DFT results

Calculations on a neutral Sn vacancy (VSn) in AsSbSnSr2 in P-1, triclinic (30-atom supercell, referenced to the pure elements) with r2SCAN yield a formation enthalpy of 1.33 eV.
Calculations on Rb substituting for Ba (RbBa) (9-fold site) in Ba3O9Sc4 in R-3m, rhombohedral (with 16.7% rubidium) with r2SCAN (remark: doubtful: the moment doesn't fit the electron count, so bands are partly filled on this k-mesh) yield a total spin moment per cell of 0.873 μB and a maximum site-projected spin moment of 0.150 μB.
Experimentally, undoped O4ScV (I41/amd) has an optical gap of 3.49 eV (77 K, lowest band of the luminescence excitation spectrum). With PBEsol, we obtain for Sb substituting for Sc (Sb_Sc) in scheelite-type O4ScV in I41/a, tetragonal (1 of 4 replaced) a theoretical width of the largest electronic gap close to E_F of 1.331 eV and a theoretical highest occupied to lowest unoccupied eigenvalue gap of 1.331 eV.
Calculations on the (001) surface of LaNiCu2 in P-1 (12.0 Å film) with AM05 yield a density of states within about 0.2 eV of the Fermi energy of 0.634 states/eV per atom.
Calculations on Bi substituting for As (BiAs) in As4Be2SiSn in I-4, tetragonal (with 25% bismuth) with QSGW yield a theoretical width of the largest electronic gap close to E_F of 0.779 eV and a theoretical highest occupied to lowest unoccupied eigenvalue gap of 0.779 eV.
With v2-sregTM, we obtain for InZr2 in C2/m, monoclinic a density of states within about 0.2 eV of the Fermi energy of 0.641 states/eV per atom.
With PBEsol, we obtain for Ba substituting for La (BaLa) in Ge2LaRu2Sr in P4mm, tetragonal (1 of 4 replaced) a substitutional energy of 0.67 eV.
Calculations on Ti substituting for Mn (TiMn) (site 1 of 5) in CoFeMn14 in P4/mmm, tetragonal (1 of 28 replaced) with PBEsol (remark: doubtful) yield a unit-cell parameter a of 4.942 angstrom, a c lattice constant of 6.971 angstrom, a mean dopant–neighbour distance over the 12 closest atoms of 2.574 angstrom and a ΔV_atom/V_atom of 1.284 %.